DFT results

PBEsol predicts that the (100) surface of VNbO4 (P-421m) (4.7 Å film) has a work function Φ of 5.1 eV.
PBEsol predicts that an As atom occupying a Si lattice site (site 4 of 5) in GeSi₅ (No. 12) (10% As) has a calculated E_gap (HOMO-LUMO) of 0.000 eV.
PBEsol predicts that a Mn atom occupying an In lattice site in InAs (indium arsenide) (No. 156) (1 in 18) (remark: doubtful: the moment doesn't fit the electron count, so bands are partly filled on this k-mesh) has a net spin magnetization integrated over the cell of 3.778 Bohr magnetons and a maximum site-projected spin moment of 3.471 Bohr magnetons.
In experiments on Al2CO (wurtzite, P63mc), the density is 3.09 g/cm³ (X-ray density). PBEsol gives Al₂CO (aluminum monoxycarbide) (No. 187) a ρ of 3.242 g/cm3, an average nearest-neighbor distance of 1.994 Å and an avg. distance from Al to its 4 NNs of 2.004 Å.
rev-vdW-DF2 predicts that a neutral Te vacancy (site 6 of 7) in GeBiSb3Te7 (P3m1) (36-atom cell) has a calculated largest Eg near the Fermi energy of 0.223 eV and a calculated E_gap (HOMO-LUMO) of 0.223 eV.
PET-OMat-S (machine-learned potential) gives the (1 0 0) facet of HfTiO₄ (hafnium titanate) (No. 119) (3.9 Å film) an E_surf of 0.6 J/m2.
PBE+D4 predicts that CsK₂GaCl₆ (No. 225) (remark: doubtful: it includes the strain energy of another functional's geometry) has a Cs₃GaCl₆–K₃GaCl₆ mixing energy (Fm-3m endmembers as reference) of 57.88 meV atom⁻¹.
PBE+D3(BJ) predicts that a sheet of HfZrAs2Br2 (P2/m) (2 layers) has an average nearest-neighbor distance of 2.674 Å, a separation of the outermost nuclei along the surface normal of 9.850 Å and a mean interlayer distance of 6.277 Å.
r2SCAN predicts that the (0 1 0) facet of Pb₂ZrTiO₆ (PZT 50/50) (No. 38) (8.0 Å film) has a calculated band gap Eg of 3.2 eV.
vdW-DF2 gives Sb substituting for Hf (site 1 of 2) in Hf3ReS8 (P-6m2) (1 in 9) (remark: doubtful: it includes the strain energy of another functional's geometry) a substitutional energy of 5.4 eV.
PBE gives a C atom occupying a N lattice site in Cu₂NF (No. 115) (1 in 8) (remark: doubtful: it includes the strain energy of another functional's geometry) a substitutional energy of 1.4 eV.
PBE gives neutral H at an interstitial site in Ta₃CN₂ (No. 187) (24-atom cell) a density of states within about 0.4 eV of the Fermi energy of 0.331 states/eV per atom.
PBE+D4 gives the (11-20) facet of Cd₂SSe (No. 160) (4.2 Å film) an ionization potential of 5.8 eV.
EAM (force field) predicts that the (1 1 0) facet of AuPt (No. 123) (5.9 Å film) has an E_surf of 0.9 J/m2.
r2SCAN gives PtCuTeS (No. 119) a formation energy per atom of 0.0 eV/atom.
HSE06 gives Sb4S3Te3 (Cm) (remark: doubtful: the step to a band edge, which was taken from another method's bands, may not hold here) a calculated band gap Eg of 0.2 eV.
Experiment gives Si (Fd-3m) a volume of 20.02 Å³/atom (300 K, diffraction). Tersoff (force field) gives Si (silicon) an atomic volume of 20 Å^3/atom.
PBEsol gives Sn₂Ge₄Se₃Te₃ (No. 8) a calculated largest Eg near the Fermi energy of 0.215 eV and a calculated E_gap (HOMO-LUMO) of 0.215 eV.
PBEsol predicts that an As atom occupying a Te lattice site in a sheet of TiPtSe₃Te (12.5% As) (remark: doubtful) has a work function Φ of 4.6 eV.
Measurements on SiO2 (phase not stated) find a formation enthalpy of -910.9 kJ/mol, or -3.147 eV/atom (298 K). PBEsol predicts that orthorhombic tridymite (silica) (No. 20) (remark: doubtful: it includes the strain energy of another functional's geometry) has a formation energy per atom of -2.8 eV/atom.
PET-OMAD-S (machine-learned potential) predicts that a neutral In vacancy (site 5 of 6) in In₆As₅Sb (No. 6) (24-atom cell, from the pure elements) has a defect formation enthalpy ΔHf of 3.2 eV.
PBEsol predicts that the (1 1 0) facet of CsCl-type VFe (4.0 Å film) has an E_surf of 2.6 J/m2.
r2SCAN predicts that the (1 0 0) facet of LuNi₂B₂C (lutetium nickel borocarbide) (No. 139) (3.4 Å film) has a work function Φ of 4.6 eV.
As measured, SrO (Fm-3m) has a formation enthalpy of -141.1 kcal/mol, or -3.059 eV/atom (NaCl type). PBE+D4 predicts that B1 strontium oxide (remark: doubtful: it includes the strain energy of another functional's geometry) has a formation energy per atom of -2.8 eV/atom.